RPBE run on SnHfS2Se2 [P2/m, #10], +0.5% biaxial strain in the (100) plane (remark: doubtful: it includes the strain energy of another functional's geometry) finished: energy relative to the unstrained cell = -2.353 meV/atom
DFT (PBE) run on KLiTe2 [P63/mmc] finished: lowest optical phonon at the zone centre (negative if imaginary) = -40.78 cm⁻¹
PBE+U run on VGdNaO4 [Pbcm, #57] finished: magnetic moment = 0.0 μB per atom
DFT (r2SCAN) run on ordered YGa0.5Al0.5N2 [P2/m, #10] finished: lowest optical phonon at the zone centre (negative if imaginary) = 48.45 cm⁻¹
rev-vdW-DF2 run on GeBi4Te7 [P-3m1, #164] finished: calculated smallest direct gap = 0.396 eV; vs measured: band gap = 0.21 eV (electrical resistivity)
PBE+U run on α-nickel molybdate [C2/m, #12] finished: largest spin moment on one atom = 1.790 μB; vs measured: ordered moment = 1.45 μB (for Ni, 1.5 K, neutron powder diffraction)
SevenNet-l3i5 (machine-learned potential) run on InGaAlN3 [P3m1] finished: formation energy = -0.5 eV per atom
GW (G₀W₀@PBE) run on yttrium tantalate [P-4m2, #115] finished: calculated band gap = 3.7 eV; vs measured: YTaO4 (phase not stated): optical gap = 5.1 eV (undoped, absorption and luminescence spectra)